DFT-PBEsol gives Cu3Sn (space group I4/mmm) a cell volume per atom of 13.8 Å3/atom. Experiment gives Cu3Sn (Cmcm) a volume of 14.29 Å³/atom (293 K, diffraction). PET-MAD-S 1.6 (machine-learned potential) gives Ba1 Ge2 In1 Pt1 (space group I4mm) a cell volume per atom of 23.4 Å3/atom.